Computed values

Q: What does PET-OMat-S (machine-learned potential) give for indium(III) arsenide (InAs) (space group Pmmn, no. 59)?
A: The volume is 23.4 Å³/atom.
Experimentally, InAs (F-43m) has a volume of 27.79 Å³/atom (diffraction).

Task: estimate the rigid-ion Morse (force field) result for MgZn$_{5}$O$_{6}$ (space group R3, no. 146) (+3% (10-10) biaxial strain).
Answer: volume 12.0 Å³/atom

Task: estimate the Stillinger-Weber (force field) result for Cd$_{3}$HgSTe$_{3}$ (space group Pm, no. 6) (+1% (100) biaxial strain).
Answer: volume 31.8 Å³/atom

Q: What does GGA-PBE give for Co$_{7}$GeSi (space group P3m1, no. 156) (at a pressure of 3 GPa)?
A: The volume is 11.0 Å³/atom.